formula; space group; system; lab value; method; result
rhombohedral TaBiBa2O6; No. 148; at 15 GPa; -; r²SCAN; "lattice constant a 5.945 Å; lattice constant c 14.12 Å; density 8.767 g/cm³; mean distance to the nearest neighbour 2.120 Å; shortest distance from Ta to its first shell of neighbours 1.959 Å; longest distance from Ta to its first shell of neighbours 1.959 Å"
wurtzite boron phosphide; -; -0.8% uniaxial strain along [11-20]; unstrained BP (F-43m): density 2.9 g/cm³; r²SCAN; "lattice constant a 3.184 Å; lattice constant c 5.291 Å; density 3.001 g/cm³; mean distance to the nearest neighbour 1.949 Å; shortest distance from B to its first shell of neighbours 1.949 Å; longest distance from B to its first shell of neighbours 1.978 Å"
orthorhombic ZnCoZr; No. 63; -0.8% uniaxial strain along [001]; -; r²SCAN; "lattice constant a 4.013 Å; lattice constant b 8.962 Å; lattice constant c 5.044 Å; density 7.892 g/cm³; mean distance to the nearest neighbour 2.571 Å; shortest distance from Zr to its first shell of neighbours 2.670 Å"
orthorhombic ordered Sc0.75In0.25N; No. 65; +3% biaxial strain in the (001) plane; -; r²SCAN; "lattice constant a 6.596 Å; lattice constant b 9.406 Å; lattice constant c 3.182 Å; density 5.144 g/cm³; mean distance to the nearest neighbour 2.283 Å; shortest distance from N to its first shell of neighbours 2.259 Å"
monoclinic PbLi2I4; No. 12; -; -; r²SCAN; "lattice constant a 14.99 Å; lattice constant b 4.717 Å; lattice constant c 7.803 Å; density 4.505 g/cm³; mean distance to the nearest neighbour 2.825 Å; β of the conventional cell 103.2 °"
triclinic AgGeSiAs2P; No. 1; -; -; PBEsol; "lattice constant a 3.860 Å; lattice constant b 5.715 Å; lattice constant c 6.864 Å; density 4.960 g/cm³; mean distance to the nearest neighbour 2.351 Å; mean distance from P to its 4 nearest neighbours 2.352 Å"
ZrGe2N4; R3m; -; -; r²SCAN; "lattice constant a 6.028 Å; lattice constant c 15.18 Å; density 6.099 g/cm³; mean distance to the nearest neighbour 1.972 Å"
Cd2Sn2As2BiSb; C2; -1.2% uniaxial strain along [100]; -; r²SCAN; "lattice constant a 14.04 Å; lattice constant b 6.341 Å; lattice constant c 6.464 Å; density 6.103 g/cm³; mean distance to the nearest neighbour 2.709 Å; shortest distance from Bi to its first shell of neighbours 2.875 Å"
NaBeP; P-6m2; -; -; HSE06; "lattice constant a 3.659 Å; lattice constant c 4.489 Å; density 2.010 g/cm³; mean distance to the nearest neighbour 2.436 Å"
cubic V3TaC4; No. 221; -; -; PBEsol; "lattice constant a 4.222 Å; density 8.425 g/cm³; mean distance to the nearest neighbour 2.111 Å"
D019 Mg3Y; P63/mmc; -; -; r²SCAN; "lattice constant a 6.699 Å; lattice constant c 5.157 Å; density 2.681 g/cm³; mean distance to the nearest neighbour 3.205 Å"
LaCuO3; R-3c; +2.4% uniaxial strain along [11-20]; unstrained LaCuO3 (R-3c): a = 5.499, c = 13.217 Å (diffraction); r²SCAN; "lattice constant a 5.453 Å; density 7.208 g/cm³; mean distance to the nearest neighbour 2.051 Å; shortest distance from La to its first shell of neighbours 2.459 Å; mean transverse strain -0.801 %"
hexagonal copper(III) fluoride (CuF3); No. 182; -; -; r²SCAN; "lattice constant a 4.692 Å; lattice constant c 4.453 Å; density 4.716 g/cm³; mean distance to the nearest neighbour 1.882 Å; shortest distance from F to its first shell of neighbours 1.882 Å; longest distance from F to its first shell of neighbours 1.882 Å"
CsYHgBr6; P312; at 3 GPa; -; r²SCAN; "lattice constant a 7.236 Å; lattice constant c 6.833 Å; density 4.833 g/cm³; mean distance to the nearest neighbour 2.839 Å; shortest distance from Y to its first shell of neighbours 2.769 Å; longest distance from Y to its first shell of neighbours 2.769 Å"
pyrite-type platinum diarsenide; -; -; a = 5.97 Å (cP12), density 10.58 g/cm³ (sperrylite, 298 K); r²SCAN; "lattice constant a 6.009 Å; density 10.56 g/cm³; mean distance to the nearest neighbour 2.447 Å; mean distance from Pt to its 6 nearest neighbours 2.509 Å"
monoclinic In2Al2PAsSb2; No. 8; -0.5% uniaxial strain along [100]; -; HSE06; "lattice constant a 14.21 Å; lattice constant b 4.280 Å; lattice constant c 7.441 Å; density 4.716 g/cm³; mean distance to the nearest neighbour 2.539 Å; shortest distance from In to its first shell of neighbours 2.553 Å"
tetragonal SnHg2GeP4; No. 82; -; -; r²SCAN; "lattice constant a 5.819 Å; lattice constant c 11.29 Å; density 6.224 g/cm³; mean distance to the nearest neighbour 2.421 Å; mean distance from P to its 4 nearest neighbours 2.498 Å"
Sb2AsS2; C2/m; at 1 GPa; Sb2AsS2 (pääkkönenite, C2/m) at ambient pressure: density 5.21 g/cm³ (X-ray density); r²SCAN+D3(BJ); "lattice constant a 10.73 Å; lattice constant b 3.935 Å; lattice constant c 12.34 Å; density 5.354 g/cm³; mean distance to the nearest neighbour 2.459 Å; shortest distance from S to its first shell of neighbours 2.436 Å"
trigonal Ca2SrAs2; No. 164; +2.4% biaxial strain in the (0001) plane; -; r²SCAN; "lattice constant a 4.926 Å; lattice constant c 7.417 Å; density 3.384 g/cm³; mean distance to the nearest neighbour 3.034 Å; shortest distance from Ca to its first shell of neighbours 2.951 Å; longest distance from Ca to its first shell of neighbours 3.032 Å"
SnZr3STe7; P3m1; -; -; r²SCAN+rVV10; "lattice constant a 3.976 Å; lattice constant c 26.71 Å; density 5.985 g/cm³; mean distance to the nearest neighbour 2.857 Å; shortest distance from Sn to its first shell of neighbours 2.914 Å; longest distance from Sn to its first shell of neighbours 2.915 Å"
orthorhombic Ni2BaSi; No. 59; -; a = 4.068, b = 6.58, c = 5.976 Å (X-ray diffraction, on the paper's own axes); r²SCAN; "lattice constant a 4.029 Å; lattice constant b 6.495 Å; lattice constant c 6.041 Å; density 5.941 g/cm³; mean distance to the nearest neighbour 2.528 Å"
hexagonal SnCuY3S7; No. 173; +1% biaxial strain in the (0001) plane; unstrained SnCuY3S7 (hexagonal, P63): a = 9.677 Å, density 4.468 g/cm³ (X-ray density); r²SCAN; "lattice constant a 9.834 Å; lattice constant c 6.183 Å; density 4.319 g/cm³; mean distance to the nearest neighbour 2.419 Å; shortest distance from Cu to its first shell of neighbours 2.219 Å; longest distance from Cu to its first shell of neighbours 2.219 Å"
triclinic AsP3O4F4; No. 1; -; -; r²SCAN+D3(BJ); "lattice constant a 5.249 Å; lattice constant b 6.387 Å; lattice constant c 6.622 Å; density 2.691 g/cm³; mean distance to the nearest neighbour 1.631 Å"
monoclinic BiHgOSe; No. 5; -; -; PBEsol; "lattice constant a 5.547 Å; lattice constant b 5.525 Å; lattice constant c 11.64 Å; density 9.597 g/cm³; mean distance to the nearest neighbour 2.408 Å; β of the conventional cell 101.8 °"
orthorhombic Al2PtIr; No. 47; -; -; r²SCAN; "lattice constant a 2.921 Å; lattice constant b 3.326 Å; lattice constant c 5.735 Å; density 13.15 g/cm³; mean distance to the nearest neighbour 2.626 Å"
monoclinic AgCuSc2Se4; No. 8; at 3 GPa; -; r²SCAN; "lattice constant a 14.55 Å; lattice constant b 3.890 Å; lattice constant c 6.673 Å; density 5.654 g/cm³; mean distance to the nearest neighbour 2.532 Å; shortest distance from Se to its first shell of neighbours 2.439 Å"
monoclinic ZnSn2PbS4; No. 8; -; -; r²SCAN; "lattice constant a 15.51 Å; lattice constant b 3.971 Å; lattice constant c 6.898 Å; density 5.161 g/cm³; mean distance to the nearest neighbour 2.483 Å; β of the conventional cell 104.7 °"
monoclinic GaAgMgSe3; No. 8; -; -; HSE06; "lattice constant a 4.087 Å; lattice constant b 6.049 Å; lattice constant c 7.203 Å; density 4.738 g/cm³; mean distance to the nearest neighbour 2.470 Å; mean distance from Se to its 4 nearest neighbours 2.558 Å"
triclinic Sb2SnSe5; No. 1; -1.6% biaxial strain in the (001) plane; -; r²SCAN+D3(BJ); "lattice constant a 6.439 Å; lattice constant b 6.738 Å; lattice constant c 7.043 Å; density 4.802 g/cm³; mean distance to the nearest neighbour 2.558 Å; shortest distance from Sn to its first shell of neighbours 2.538 Å"
CoGeN2; P63/mmc; -; -; PBEsol; "lattice constant a 2.846 Å; lattice constant c 11.46 Å; density 6.595 g/cm³; mean distance to the nearest neighbour 1.903 Å"
monoclinic AgLaMgP2; No. 8; -; -; HSE06; "lattice constant a 7.400 Å; lattice constant b 4.273 Å; lattice constant c 6.971 Å; density 5.018 g/cm³; mean distance to the nearest neighbour 2.675 Å; mean distance from Ag to its 4 nearest neighbours 2.630 Å"
orthorhombic NaKCs2OI2; No. 71; +1.2% biaxial strain in the (001) plane; -; r²SCAN; "lattice constant a 4.902 Å; lattice constant b 5.865 Å; lattice constant c 18.91 Å; density 3.652 g/cm³; mean distance to the nearest neighbour 2.927 Å; shortest distance from O to its first shell of neighbours 2.451 Å"